Relaxed structures from a DFT study of Re on Zr's site in Pb2ZrTiO6 (R3m)

They can include metastable forms and reference structures, such as a clean host or a free molecule. Learned potentials proposed many of the starting structures, and made any amorphous part.

A periodic cell (O36Pb12ReTi6Zr5, charge +3), relaxed in r2SCAN with forces of up to 0.19 eV/Å left:
60
Lattice="5.7339 -6.621 -4.7477 -2.867 8.2762 -4.7477 5.7339 6.621 4.7477" pbc="T T T"
O 4.401 2.518 -7.796
Ti 2.784 1.602 -6.199
O 5.747 -1.674 -5.307
O 4.315 0.851 -5.333
O 2.89 3.299 -5.322
O 1.43 5.824 -5.297
O 4.314 5.781 -5.329
O 7.152 5.801 -5.298
Pb 2.888 -1.641 -4.782
Pb 0.028 3.33 -4.759
Pb 5.702 3.286 -4.821
Zr 5.748 0.005 -3.873
Zr 2.874 4.976 -3.884
Zr 8.595 4.967 -3.886
O 1.328 9.149 -3.038
O 7.257 -0.955 -2.876
O 2.856 6.767 -2.882
O 8.629 6.754 -2.876
O 4.148 9.103 -2.851
O 7.306 9.066 -2.858
O 4.21 -0.849 -2.845
O 5.725 1.757 -2.846
O 1.36 4.081 -2.847
O 4.376 4.097 -2.836
O 7.083 4.099 -2.798
Pb 2.887 1.69 -2.522
Pb 5.693 -3.26 -2.442
Pb 8.601 1.785 -2.438
Pb 5.736 6.495 -2.447
Pb 0 6.556 -2.432
Ti 2.874 -1.651 -1.498
Ti 8.599 -1.57 -1.463
Ti -0.019 3.297 -1.497
Ti 5.759 3.315 -1.5
Ti 2.951 8.237 -1.455
O 1.443 7.44 -0.586
O 2.823 9.924 -0.556
O 8.574 -0.003 -0.511
O 2.859 0.109 -0.514
O 1.519 2.431 -0.5
O 4.213 2.415 -0.5
O 7.148 2.482 -0.525
O 10.046 2.479 -0.523
O 5.7 4.95 -0.544
O 4.284 7.425 -0.512
O 7.176 7.419 -0.507
O 4.321 12.43 -0.518
Pb 5.816 -0.02 -0.098
Pb 2.836 5.04 -0.114
Re 2.867 1.653 0.757
Zr 8.608 1.663 0.933
Zr 5.719 6.588 0.936
O 2.859 3.187 1.71
O 8.613 3.421 1.939
O 4.193 5.65 1.893
O 7.234 5.719 1.932
O 5.741 8.357 1.923
O 4.366 10.673 1.926
Pb 5.798 3.344 2.319
Pb 5.672 6.576 4.66

A periodic cell (O36Pb12ReTi6Zr5, charge +1, atomic moments summing to 1.9 μB), relaxed in r2SCAN with forces of up to 0.13 eV/Å left:
60
Lattice="5.7339 -6.621 -4.7477 -2.867 8.2762 -4.7477 5.7339 6.621 4.7477" pbc="T T T"
O 4.278 2.583 -7.742
Ti 2.828 1.615 -6.219
O 5.834 -1.638 -5.31
O 4.323 0.883 -5.333
O 2.854 3.325 -5.307
O 1.356 5.773 -5.254
O 4.229 5.867 -5.313
O 7.085 5.807 -5.221
Pb 5.906 3.221 -4.89
Pb 0.142 3.347 -4.793
Zr 5.663 -0.023 -3.896
Zr 2.933 4.944 -3.874
Zr 8.667 4.933 -3.877
O 7.264 -0.795 -2.893
O 5.815 1.771 -2.853
O 1.379 4.123 -2.864
O 8.573 6.742 -2.871
O 2.784 6.767 -2.866
O 4.117 9.138 -2.858
O 1.355 9.182 -2.937
O 4.218 -0.874 -2.807
O 0.132 1.75 -2.83
O 4.412 4.158 -2.772
O 7.089 4.172 -2.829
O 7.269 9.077 -2.835
Pb 5.854 -3.386 -2.483
Pb 2.659 1.53 -2.531
Pb 8.409 1.535 -2.471
Pb 5.913 6.39 -2.535
Pb 0.145 6.592 -2.483
Ti 2.895 -1.655 -1.489
Ti 8.631 -1.682 -1.508
Ti -0.046 3.293 -1.51
Ti 5.675 3.266 -1.5
Ti 2.959 8.23 -1.485
O 7.173 2.499 -0.555
O 1.403 7.541 -0.591
O 2.783 9.953 -0.562
O 4.25 12.448 -0.557
O 2.838 0.029 -0.505
O 8.529 0.005 -0.542
O 1.535 2.527 -0.525
O 10.099 2.495 -0.483
O 5.835 4.971 -0.523
O 4.275 7.48 -0.494
O 7.21 7.47 -0.504
O 4.282 2.508 -0.447
Pb 5.782 -0.065 -0.094
Pb 2.724 4.87 -0.073
Pb 8.455 4.873 -0.053
Re 2.86 1.658 0.774
Zr 8.625 1.624 0.887
Zr 5.669 6.585 0.887
O 2.757 3.368 1.869
O 8.486 3.411 1.892
O 7.271 5.837 1.898
O 4.421 10.699 1.93
O 4.223 5.736 1.965
Pb 5.814 3.209 2.257
Pb 5.755 6.547 4.671

A periodic cell (O36Pb12ReTi6Zr5, charge -1, atomic moments summing to 1.9 μB), relaxed in r2SCAN with forces of up to 0.24 eV/Å left:
60
Lattice="5.7339 -6.621 -4.7477 -2.867 8.2762 -4.7477 5.7339 6.621 4.7477" pbc="T T T"
O 4.209 2.472 -7.576
Ti 2.951 1.705 -6.297
O 5.724 -1.687 -5.272
O 4.257 0.81 -5.281
O 7.119 5.743 -5.286
O 4.27 5.786 -5.273
O 2.768 3.294 -5.243
O 1.381 5.779 -5.246
Pb 5.878 3.357 -4.856
Pb 2.891 -1.633 -4.775
Pb 0.192 3.287 -4.834
Zr 5.735 0.013 -3.909
Zr 8.687 4.948 -3.893
Zr 2.908 4.987 -3.886
O 4.215 -0.882 -2.851
O 7.212 -0.93 -2.863
O 7.071 4.092 -2.895
O 8.499 6.701 -2.875
O 1.369 9.005 -2.919
O 7.21 9.023 -2.857
O 4.137 9.084 -2.862
O 5.676 1.73 -2.844
O 1.371 4.039 -2.845
O 4.322 4.03 -2.812
O 2.75 6.729 -2.833
Pb 5.917 -3.237 -2.49
Pb 2.916 1.755 -2.517
Pb 5.989 6.578 -2.472
Pb 0.183 6.833 -2.534
Pb 8.647 1.721 -2.422
Ti 8.631 -1.672 -1.521
Ti 2.889 -1.625 -1.496
Ti 0.021 3.334 -1.504
Ti 5.704 3.287 -1.503
Ti 2.941 8.261 -1.486
O 8.604 -0.029 -0.553
O 7.156 2.445 -0.578
O 10.024 2.442 -0.554
O 5.754 4.973 -0.566
O 1.399 7.478 -0.557
O 7.137 7.458 -0.556
O 2.764 9.926 -0.573
O 4.232 12.414 -0.568
O 2.829 -0.021 -0.487
O 1.412 2.497 -0.484
O 4.291 2.491 -0.477
O 4.256 7.477 -0.499
Pb 5.688 0.057 -0.034
Pb 2.885 4.904 -0.017
Re 2.828 1.646 0.754
Zr 8.605 1.652 0.869
Zr 5.754 6.614 0.862
O 2.754 3.357 1.882
O 8.519 3.391 1.879
O 4.224 5.702 1.89
O 7.247 5.74 1.89
O 5.771 8.344 1.908
O 4.353 10.625 1.917
Pb 5.792 3.31 2.291
Pb 5.739 6.632 4.676

A periodic cell (O36Pb12ReTi6Zr5, charge -3), relaxed in r2SCAN with forces of up to 0.16 eV/Å left:
60
Lattice="5.7339 -6.621 -4.7477 -2.867 8.2762 -4.7477 5.7339 6.621 4.7477" pbc="T T T"
O 3.087 0.069 -7.63
O 4.193 2.535 -7.554
Ti 2.944 1.719 -6.331
O 4.391 0.92 -5.298
O 2.75 3.283 -5.265
O 4.37 5.633 -5.253
O 1.542 5.868 -5.322
O 7.281 5.929 -5.304
O 5.507 -1.683 -5.25
Pb 2.874 -1.61 -4.81
Pb 5.68 3.359 -4.784
Zr 5.734 -0.012 -3.914
Zr 2.818 4.945 -3.897
Zr 8.573 4.944 -3.89
O 3.044 -3.226 -2.895
O 6.974 4.223 -2.891
O 3.029 6.716 -2.89
O 7.19 8.897 -2.884
O 4.133 9.209 -2.896
O 7.11 -1.06 -2.834
O 4.111 -0.701 -2.84
O 0.188 1.727 -2.84
O 5.817 1.719 -2.831
O 4.237 3.908 -2.83
O 1.282 4.217 -2.792
O 1.385 8.952 -2.775
Pb 5.793 -3.308 -2.468
Pb -0.06 6.739 -2.518
Pb 2.923 1.642 -2.355
Pb 8.643 1.64 -2.429
Pb 5.729 6.656 -2.405
Ti 8.623 -1.787 -1.615
Ti 2.735 8.305 -1.624
Ti 2.871 -1.634 -1.49
Ti 0.06 3.302 -1.477
Ti 5.697 3.264 -1.479
O 8.374 -0.013 -0.55
O 10.095 2.266 -0.589
O 7.266 2.609 -0.567
O 5.548 4.98 -0.55
O 7.263 7.268 -0.559
O 4.415 7.584 -0.559
O 2.751 9.929 -0.553
O 4.378 12.21 -0.563
O 1.524 7.251 -0.525
O 2.754 -0.107 -0.408
O 4.418 2.403 -0.434
O 1.432 2.604 -0.43
Pb 5.894 -0.062 -0.136
Pb 0.037 0.007 -0.076
Pb 2.92 4.969 -0.075
Pb 5.612 9.898 -0.054
Re 2.876 1.637 0.764
Zr 8.623 1.654 0.834
Zr 5.756 6.639 0.835
O 2.978 3.339 1.945
O 7.143 5.609 1.929
O 4.113 5.881 1.855
O 4.278 10.521 1.861
Pb 5.759 3.272 2.289

A periodic cell (O36Pb12ReTi6Zr5, charge -2, atomic moments summing to 1 μB), relaxed in r2SCAN with forces of up to 0.20 eV/Å left:
60
Lattice="5.7339 -6.621 -4.7477 -2.867 8.2762 -4.7477 5.7339 6.621 4.7477" pbc="T T T"
O 3.081 0.076 -7.617
O 4.218 2.514 -7.574
Ti 2.91 1.692 -6.298
O 5.549 -1.684 -5.26
O 4.377 0.9 -5.289
O 2.786 3.283 -5.289
O 4.383 5.634 -5.266
O 1.549 5.885 -5.327
O 7.27 5.903 -5.295
Pb 2.885 -1.624 -4.803
Pb 5.665 3.361 -4.808
Zr 5.738 -0.001 -3.899
Zr 2.801 4.949 -3.894
Zr 8.562 4.944 -3.879
O 3.034 -3.227 -2.879
O 4.116 -0.729 -2.851
O 0.158 1.725 -2.856
O 4.248 3.916 -2.853
O 6.988 4.198 -2.874
O 3.033 6.717 -2.892
O 7.191 8.904 -2.872
O 4.146 9.189 -2.892
O 7.12 -1.055 -2.833
O 5.8 1.72 -2.82
O 1.304 4.187 -2.788
O 1.398 8.974 -2.754
Pb 5.756 -3.3 -2.471
Pb -0.088 6.688 -2.487
Pb 2.916 1.681 -2.427
Pb 8.632 1.657 -2.421
Pb 5.696 6.665 -2.419
Ti 8.615 -1.766 -1.588
Ti 2.741 8.305 -1.617
Ti 2.869 -1.626 -1.488
Ti 0.065 3.292 -1.486
Ti 5.695 3.276 -1.491
O 10.09 2.295 -0.582
O 7.241 2.572 -0.565
O 5.566 4.958 -0.558
O 4.415 7.562 -0.56
O 4.383 12.278 -0.551
O 8.403 -0.032 -0.548
O 4.373 2.389 -0.454
O 1.454 2.561 -0.458
O 1.528 7.273 -0.512
O 7.272 7.291 -0.55
O 2.823 9.936 -0.547
O 2.777 -0.046 -0.433
Pb 0.032 0.002 -0.052
Pb 5.882 -0.042 -0.138
Pb 2.895 5.005 -0.082
Pb 5.555 9.868 -0.075
Re 2.884 1.64 0.789
Zr 8.622 1.654 0.845
Zr 5.751 6.622 0.842
O 2.992 3.334 1.936
O 7.16 5.618 1.916
O 4.12 5.852 1.86
O 4.295 10.55 1.87
Pb 5.753 3.285 2.289

A periodic cell (O36Pb12ReTi6Zr5, atomic moments summing to 2.8 μB), relaxed in r2SCAN with forces of up to 0.16 eV/Å left:
60
Lattice="5.7339 -6.621 -4.7477 -2.867 8.2762 -4.7477 5.7339 6.621 4.7477" pbc="T T T"
O 4.254 2.463 -7.675
Ti 2.864 1.648 -6.238
O 5.819 -1.685 -5.254
O 4.316 0.851 -5.314
O 2.873 3.323 -5.307
O 4.268 5.812 -5.309
O 7.095 5.751 -5.277
O 1.363 5.772 -5.238
Pb 0.121 3.316 -4.78
Pb 5.884 3.326 -4.846
Zr 5.681 -0.013 -3.883
Zr 2.904 4.964 -3.863
Zr 8.686 4.963 -3.884
O 7.268 -0.829 -2.875
O 1.41 4.027 -2.861
O 7.108 4.146 -2.865
O 2.818 6.74 -2.853
O 8.532 6.73 -2.867
O 1.382 9.029 -2.899
O 4.144 9.115 -2.858
O 4.223 -0.876 -2.806
O 5.809 1.765 -2.844
O 4.425 4.147 -2.803
O 7.259 9.09 -2.841
Pb 2.601 1.562 -2.553
Pb 5.91 -3.399 -2.496
Pb 5.919 6.43 -2.512
Pb 0.109 6.883 -2.512
Pb 8.458 1.639 -2.443
Ti 2.911 -1.658 -1.502
Ti 8.607 -1.647 -1.494
Ti -0.036 3.334 -1.492
Ti 5.665 3.258 -1.51
Ti 2.935 8.248 -1.485
O 7.198 2.494 -0.574
O 5.856 4.975 -0.556
O 1.425 7.483 -0.559
O 2.8 9.94 -0.563
O 4.248 12.438 -0.585
O 2.857 0.006 -0.506
O 8.589 -0.012 -0.543
O 1.438 2.468 -0.535
O 10.044 2.49 -0.531
O 4.278 7.468 -0.514
O 7.209 7.491 -0.516
O 4.335 2.503 -0.444
Pb 8.482 4.899 -0.053
Pb 0.031 0.026 -0.045
Pb 5.689 0.011 -0.025
Pb 2.722 4.903 -0.042
Re 2.86 1.664 0.736
Zr 8.608 1.645 0.892
Zr 5.669 6.58 0.867
O 2.728 3.339 1.85
O 8.504 3.424 1.885
O 4.229 5.666 1.913
O 7.272 5.83 1.884
O 5.829 8.34 1.896
O 4.416 10.68 1.904
Pb 5.753 3.264 2.289

A periodic cell (O36Pb12ReTi6Zr5, charge +2, atomic moments summing to 0.9 μB), relaxed in r2SCAN with forces of up to 0.28 eV/Å left:
60
Lattice="5.7339 -6.621 -4.7477 -2.867 8.2762 -4.7477 5.7339 6.621 4.7477" pbc="T T T"
O 4.253 2.587 -7.744
Ti 2.836 1.604 -6.217
O 5.856 -1.666 -5.294
O 4.318 0.87 -5.324
O 2.832 3.327 -5.292
O 4.215 5.884 -5.322
O 1.353 5.789 -5.244
O 7.066 5.789 -5.236
Pb 5.882 3.234 -4.858
Pb 0.185 3.326 -4.817
Zr 5.667 -0.027 -3.898
Zr 2.94 4.946 -3.86
Zr 8.664 4.933 -3.901
O 1.258 9.187 -3.001
O 7.276 -0.808 -2.895
O 1.375 4.135 -2.852
O 8.55 6.731 -2.865
O 2.765 6.789 -2.878
O 4.098 9.146 -2.87
O 4.216 -0.86 -2.789
O 0.153 1.749 -2.817
O 5.831 1.763 -2.847
O 4.431 4.161 -2.776
O 7.101 4.156 -2.84
O 7.261 9.087 -2.814
Pb 5.819 -3.406 -2.471
Pb 2.695 1.532 -2.546
Pb 8.399 1.593 -2.484
Pb 5.92 6.382 -2.525
Pb 0.15 6.554 -2.472
Ti 2.906 -1.652 -1.488
Ti 8.627 -1.636 -1.483
Ti -0.083 3.303 -1.537
Ti 5.673 3.261 -1.475
Ti 2.981 8.224 -1.475
O 7.192 2.51 -0.553
O 1.416 7.523 -0.593
O 2.763 9.946 -0.581
O 4.245 12.463 -0.56
O 8.505 -0.002 -0.532
O 2.787 0.075 -0.493
O 1.581 2.462 -0.503
O 10.107 2.481 -0.476
O 5.859 4.971 -0.517
O 4.283 7.469 -0.486
O 7.21 7.472 -0.491
O 4.297 2.512 -0.429
Pb 5.864 -0.101 -0.154
Pb 2.749 4.928 -0.093
Pb 8.458 4.891 -0.076
Re 2.844 1.677 0.778
Zr 8.626 1.634 0.9
Zr 5.669 6.584 0.899
O 2.712 3.305 1.792
O 8.481 3.42 1.915
O 4.211 5.698 1.949
O 7.272 5.834 1.906
O 4.41 10.691 1.946
Pb 5.868 3.261 2.265
Pb 5.78 6.553 4.679

A periodic cell (O36Pb12ReTi6Zr5, charge +1, atomic moments summing to 1.9 μB), relaxed in r2SCAN with forces of up to 0.26 eV/Å left:
60
Lattice="5.7339 -6.621 -4.7477 -2.867 8.2762 -4.7477 5.7339 6.621 4.7477" pbc="T T T"
O 4.426 2.403 -7.693
O 1.61 2.522 -7.593
Ti 2.745 1.592 -6.196
O 4.26 0.811 -5.293
O 2.932 3.293 -5.297
O 4.364 5.724 -5.273
O 7.154 5.724 -5.312
O 1.48 5.834 -5.301
O 5.615 -1.689 -5.239
Pb 3.012 -1.663 -4.799
Pb 5.614 3.371 -4.839
Zr 5.813 -0.011 -3.863
Zr 2.765 4.916 -3.874
Zr 8.525 5.009 -3.864
O 4.186 -0.762 -2.854
O 2.942 6.702 -2.861
O 1.502 9.085 -2.911
O 2.975 -3.191 -2.812
O 7.258 -0.955 -2.816
O 5.592 1.753 -2.838
O 1.278 4.069 -2.807
O 7.068 4.054 -2.799
O 4.367 4.154 -2.846
O 8.631 6.76 -2.84
O 4.227 9.052 -2.778
Pb 3.063 1.498 -2.549
Pb 8.727 1.864 -2.462
Pb 5.475 6.479 -2.479
Pb 5.66 -3.347 -2.435
Pb -0.111 6.735 -2.445
Ti 2.805 -1.701 -1.485
Ti 5.753 3.282 -1.487
Ti 2.856 8.266 -1.466
Ti 8.569 -1.581 -1.439
Ti 0.057 3.289 -1.446
O 1.4 7.426 -0.568
O 2.939 0.051 -0.51
O 4.255 2.42 -0.518
O 7.135 2.471 -0.496
O 10.001 2.457 -0.528
O 5.611 4.933 -0.523
O 4.236 7.41 -0.499
O 7.152 7.459 -0.465
O 2.884 9.905 -0.512
O 8.652 -0.058 -0.436
O 1.378 2.45 -0.421
O 4.367 12.405 -0.446
Pb 11.392 0.07 -0.053
Pb 5.646 -0.035 -0.037
Pb 2.936 4.942 -0.04
Pb 5.587 9.91 0.008
Re 2.859 1.623 0.77
Zr 8.561 1.658 0.924
Zr 5.744 6.558 0.932
O 2.975 3.218 1.78
O 4.213 5.633 1.913
O 5.608 8.325 1.94
O 4.265 10.629 1.919
O 7.245 5.732 1.971
Pb 5.511 3.217 2.267

A periodic cell (O36Pb12ReTi6Zr5, charge -1, atomic moments summing to 1.9 μB), relaxed in r2SCAN with forces of up to 0.17 eV/Å left:
60
Lattice="5.7339 -6.621 -4.7477 -2.867 8.2762 -4.7477 5.7339 6.621 4.7477" pbc="T T T"
O 4.257 2.506 -7.641
Ti 2.802 1.598 -6.238
O 5.628 -1.669 -5.278
O 4.33 0.856 -5.323
O 2.935 3.277 -5.29
O 4.336 5.722 -5.262
O 1.471 5.802 -5.304
O 7.216 5.816 -5.289
Pb 5.563 3.275 -4.833
Zr 5.746 -0.038 -3.902
Zr 2.756 4.911 -3.891
Zr 8.504 4.921 -3.855
O 4.114 -0.772 -2.871
O 2.944 6.684 -2.867
O 4.208 9.039 -2.863
O 7.182 -0.94 -2.826
O 5.59 1.722 -2.842
O 7.044 4.047 -2.818
O 1.316 4.081 -2.789
O 4.338 4.093 -2.842
O 8.726 6.71 -2.848
O 7.271 9.025 -2.83
O 1.466 9.066 -2.805
Pb 5.846 -3.472 -2.491
Pb 3.009 1.517 -2.475
Pb -0.204 6.569 -2.495
Pb 5.43 6.554 -2.481
Pb 8.668 1.601 -2.403
Ti 2.721 8.3 -1.581
Ti 2.859 -1.671 -1.484
Ti 8.576 -1.747 -1.546
Ti 0.05 3.259 -1.482
Ti 5.713 3.275 -1.494
O 8.559 -0.03 -0.552
O 10.011 2.436 -0.555
O 4.332 7.462 -0.567
O 2.871 -0.031 -0.483
O 4.299 2.444 -0.487
O 7.143 2.46 -0.542
O 5.651 4.94 -0.549
O 1.455 7.407 -0.503
O 7.246 7.409 -0.471
O 2.927 9.934 -0.534
O 4.33 12.369 -0.522
O 1.406 2.5 -0.438
Pb 5.755 -0.034 -0.064
Pb 5.478 9.87 -0.063
Pb 0.061 -0.017 -0.02
Pb 2.879 4.917 -0.032
Pb 8.608 4.891 -0.008
Re 2.877 1.636 0.775
Zr 8.603 1.606 0.875
Zr 5.712 6.605 0.856
O 2.893 3.334 1.934
O 8.644 3.38 1.884
O 4.167 5.739 1.869
O 7.166 5.671 1.924
O 5.674 8.34 1.918
O 4.349 10.698 1.887
Pb 5.715 3.343 2.311

A periodic cell (O36Pb12ReTi6Zr5, charge -2, atomic moments summing to 1 μB), relaxed in r2SCAN with forces of up to 0.11 eV/Å left:
60
Lattice="5.7339 -6.621 -4.7477 -2.867 8.2762 -4.7477 5.7339 6.621 4.7477" pbc="T T T"
O 4.307 2.407 -7.508
Ti 2.986 1.726 -6.334
O 5.828 -1.646 -5.275
O 2.845 3.343 -5.275
O 1.332 5.704 -5.25
O 7.093 5.691 -5.286
O 4.22 5.889 -5.277
O 4.201 0.744 -5.232
Pb 2.888 -1.621 -4.779
Pb 0.193 3.307 -4.817
Pb 5.871 3.369 -4.82
Zr 5.719 0.03 -3.893
Zr 2.916 4.995 -3.877
Zr 8.687 4.975 -3.887
O 7.307 -0.806 -2.87
O 1.611 -0.73 -2.878
O 7.161 3.996 -2.892
O 8.442 6.727 -2.87
O 4.233 8.975 -2.855
O 1.468 9.078 -2.881
O 7.291 9.163 -2.884
O 4.308 -0.979 -2.807
O 5.624 1.743 -2.83
O 1.449 3.957 -2.844
O 4.411 4.16 -2.817
O 2.681 6.712 -2.817
Pb 5.767 -3.273 -2.456
Pb 0.146 6.876 -2.52
Pb 2.777 1.691 -2.448
Pb 8.592 1.763 -2.423
Pb 5.919 6.641 -2.442
Ti 8.587 -1.693 -1.562
Ti 2.868 -1.611 -1.496
Ti 0.036 3.348 -1.484
Ti 5.663 3.295 -1.498
Ti 2.89 8.295 -1.518
O 7.124 2.35 -0.571
O 9.947 2.565 -0.564
O 5.879 4.988 -0.564
O 7.069 7.571 -0.569
O 2.849 9.944 -0.577
O 4.177 12.503 -0.597
O 2.894 -0.019 -0.457
O 8.755 -0.023 -0.542
O 1.351 2.449 -0.453
O 4.293 2.56 -0.456
O 4.19 7.378 -0.503
O 1.354 7.545 -0.536
Pb 11.35 0.021 -0.108
Pb 5.678 0.103 -0.034
Pb 2.849 4.951 -0.013
Re 2.83 1.671 0.763
Zr 5.739 6.643 0.843
Zr 8.584 1.672 0.861
O 2.74 3.36 1.929
O 8.473 3.412 1.884
O 4.325 5.617 1.899
O 5.723 8.338 1.945
O 4.43 10.744 1.884
Pb 5.66 3.325 2.287

A periodic cell (O78Pb26ReTi13Zr12, charge +3), relaxed in r2SCAN with forces of up to 0.12 eV/Å left:
130
Lattice="11.4679 -3.3105 4.7477 8.6009 1.6552 -9.4954 2.867 8.2762 9.4954" pbc="T T T"
O 9.973 2.394 -7.653
Ti 8.606 1.665 -6.286
O 7.152 0.846 -5.364
O 8.605 3.307 -5.359
O 10.019 0.805 -5.35
O 12.899 0.818 -5.335
Pb 11.427 3.319 -4.821
Zr 11.463 -0.015 -3.889
Zr 17.205 0.034 -3.946
Zr 8.592 4.969 -3.903
O 12.987 -0.895 -2.908
O 15.699 -0.871 -2.909
O 18.713 -0.892 -2.931
O 5.731 1.745 -2.89
O 11.43 1.741 -2.893
O 17.194 1.76 -2.909
O 7.086 4.063 -2.901
O 10.102 4.064 -2.905
O 12.806 4.068 -2.896
Pb 8.615 1.662 -2.555
Pb 14.384 1.655 -2.47
Pb 11.473 6.623 -2.477
Ti 11.506 3.31 -1.566
Ti 14.34 -1.66 -1.534
Ti 5.714 3.318 -1.55
Ti 17.2 3.31 -1.542
O 2.912 -0.009 -0.6
O 14.291 0.001 -0.597
O 8.6 0.099 -0.576
O 7.263 2.426 -0.583
O 9.94 2.421 -0.582
O 4.332 2.452 -0.6
O 12.876 2.472 -0.593
O 15.754 2.472 -0.601
O 18.629 2.473 -0.609
O 11.45 4.939 -0.615
O 17.196 4.974 -0.602
O 10.017 7.408 -0.602
O 12.896 7.435 -0.599
Pb 5.643 -0.084 -0.173
Pb 11.592 -0.063 -0.167
Pb 8.592 5.069 -0.174
Pb 17.223 0.008 -0.082
Pb 14.348 4.946 -0.067
Re 8.606 1.644 0.695
Zr 11.442 6.584 0.842
Zr 2.898 1.634 0.87
Zr 14.336 1.641 0.859
O 7.268 0.874 1.632
O 9.94 0.877 1.637
O 8.598 3.187 1.634
O 11.414 -1.504 1.813
O 4.473 0.792 1.82
O 12.742 0.806 1.817
O 14.33 3.403 1.845
O 20.067 3.407 1.843
O 7.264 5.637 1.814
O 9.925 5.64 1.808
O 11.462 8.344 1.842
O 15.85 0.759 1.88
O 2.889 3.394 1.852
O 12.978 5.743 1.85
O 18.711 5.739 1.858
O 15.676 5.753 1.853
Pb 8.609 8.427 2.249
Pb 8.601 -1.727 2.258
Pb 14.434 -1.744 2.262
Pb 5.671 3.342 2.267
Pb 11.532 3.333 2.267
Pb 17.2 3.327 2.281
Pb 14.214 8.196 2.258
Ti 5.651 -0.055 3.235
Ti 11.56 -0.053 3.24
Ti 14.343 4.955 3.228
Ti 20.068 4.964 3.206
Ti 8.598 5.052 3.232
O 7.184 -0.804 4.092
O 10.03 -0.804 4.093
O 5.766 1.642 4.104
O 11.443 1.642 4.109
O 4.298 4.137 4.142
O 7.184 4.104 4.108
O 10.012 4.104 4.099
O 12.897 4.124 4.14
O 14.312 6.612 4.148
O 20.064 6.612 4.144
O 12.915 -0.841 4.168
O 17.221 1.626 4.151
O 15.781 4.127 4.155
O 18.653 4.091 4.152
O 8.606 6.616 4.156
Pb 8.593 1.67 4.639
Pb 14.343 1.669 4.698
Pb 5.707 6.618 4.692
Pb 11.489 6.632 4.677
Pb 17.201 6.599 4.697
Zr 5.738 3.292 5.563
Zr 11.446 3.303 5.568
Zr 17.219 3.295 5.609
Zr 8.611 8.282 5.593
O 7.247 2.436 6.59
O 9.941 2.436 6.591
O 12.974 2.421 6.578
O 15.685 2.429 6.596
O 17.23 5.049 6.606
O 5.744 5.059 6.578
O 11.457 5.069 6.604
O 4.377 7.411 6.604
O 7.068 7.433 6.588
O 10.135 7.427 6.598
O 12.808 7.404 6.605
Pb 11.451 0.022 7.017
Pb 8.582 4.925 7.023
Pb 14.339 4.942 7.026
Ti 11.46 6.582 7.936
Ti 14.321 1.654 7.966
Ti 5.723 6.6 7.959
O 12.897 0.822 8.893
O 14.328 3.318 8.897
O 7.186 5.819 8.893
O 10.038 5.815 8.897
O 12.888 5.808 8.893
O 15.749 5.821 8.899
O 18.644 5.816 8.894
Pb 11.462 3.299 9.42
Zr 14.323 4.978 10.35
Zr 8.599 4.969 10.353
O 12.808 4.098 11.35
O 8.669 6.767 11.306
Pb 14.335 4.935 14.187
